| Compound | Symmetry | expt. | Method | Computed band gap [eV] |
|---|---|---|---|---|
| LiCaMgSiN3 | C2/m, No. 12 | LiCaMgSiN3 (C2/m): band gap = 4.6 eV (powder, doped, UV/vis reflectance edge) | HSE06 | 4.19 |
| cubic perovskite silver niobate | - | AgNbO3 (phase not stated): band gap = 2.7 eV | r2SCAN | 1.79 |